Calculated properties

According to r²SCAN+U+rVV10, trigonal Co2TaAsO6 [No. 147] has an average volume per atom of 12.1 A^3/atom.

At the r²SCAN level, cubic Ti4Fe5Sb4 [No. 215] shows an average volume per atom of 16.6 A^3/atom.

According to r²SCAN+rVV10, monoclinic MnSb2S4 [No. 12] has an average volume per atom of 23.5 A^3/atom. Measurements on MnSb2S4 (Pnma) find a volume of 22.45 Å³/atom (diffraction).

At the r²SCAN+rVV10 level, rhombohedral Y2N [No. 166] shows an average volume per atom of 21.0 A^3/atom.